Calculations on CdMnSb₂ [No. 129] with DFT-PBEsol (remark: doubtful) yield an average DOS within approximately ±0.2 eV of the Fermi level of 0.497 states/eV per atom.
Calculations on Sn3Ge4SeTe6 [Cm] with DFT-HSE06 yield a theoretical minimum vertical band gap of 0.575 eV.
With PBE+D3(BJ), we obtain for NiNb2S5 [Cmcm] (-0.75% biaxial strain in the (010) plane) a d_max from Nb to its first coordination shell of 2.736 Å and an ε_⊥ (normal to the (010) plane) of 0.546 %.
With MACE-MPA-0+D3(BJ) (machine-learned potential), we obtain for Mo₂S₃Te [No. 187] (+2% isotropic strain within the (0001) plane) a mean atomic volume of 20 Å^3/atom.
With DFT-PBEsol, we obtain for Ni₃Al₅ [No. 123] (-2% isotropic strain within the (001) plane) an ε_⊥ (normal to the (001) plane) of 2.891 %.
Calculations on fcc W with DFT-PBE yield a D(E_F) of 1.363 states/eV per atom.
With DFT-PBE, we obtain for CuGa [P4/mmm] (remark: without LO-TO splitting) a highest phonon wavenumber at q = 0 (without LO–TO splitting) of 173 cm^-1.
Calculations on BiNbO₄ [No. 65] with DFT-PBEsol yield a mean atomic volume of 14 Å^3/atom. Experimentally, BiNbO4 (P-1) has a volume of 13.55 Å³/atom (diffraction).
With DFT-PBE, we obtain for Ni₃Al₄ [No. 12] (-2.4% uniaxial deformation along [100], cell otherwise fixed) an average DOS within approximately ±0.2 eV of the Fermi level of 0.484 states/eV per atom.
With DFT-PBEsol, we obtain for an ultrathin sheet of InS (-0.75% in-plane uniaxial strain perpendicular to the shortest lattice vector) an electron affinity (EA) of 4.7 eV.
With PBE+D3(BJ), we obtain for Mo₂Se₃Te [No. 25] (-0.75% isotropic strain within the (010) plane) a lattice constant a of 3.308 Å, a b lattice parameter of 13.09 Å, a c-axis lattice parameter of 5.719 Å, a density of 7.460 g/cm³, an average nearest-neighbor distance of 2.555 Å and a shortest center-to-vertex distance in the Se coordination polyhedron of 2.519 Å.
With HSE06@PBE, we obtain for TeSO₆ [No. 148] (P = 3 GPa) a theoretical band gap of 2.9 eV.
Calculations on Ru₄GeSi₃ [No. 6] with RPBE yield an E_form of -0.4 eV/atom.
With DFT-PBE, we obtain for GeSb₂Te₄ [No. 119] a lattice constant a of 6.102 Å, a c-axis lattice parameter of 12.10 Å, a density of 6.095 g/cm³, an average nearest-neighbor distance of 3.021 Å, a shortest center-to-vertex distance in the Sb coordination polyhedron of 3.051 Å and a d_max from Sb to its first coordination shell of 3.068 Å. As measured, GeSb2Te4 (stable, layered, R-3m) has a density of 6.467 g/cm³ (calculated from lattice parameters).
With DFT-PBEsol, we obtain for K₂PtF₆ [No. 164] a lattice constant a of 5.782 Å, a c-axis lattice parameter of 4.602 Å, a density of 4.827 g/cm³ and an average nearest-neighbor distance of 2.146 Å. In the lab, it shows a = 5.76, c = 4.64 Å (diffraction).
With DFT-PBEsol, we obtain for Ge₈S₃Se₂Te₃ [No. 12] (P = 3 GPa) (remark: doubtful: the gap is so narrow that the bands may be crossed or inverted) a theoretical band gap of 0.1 eV.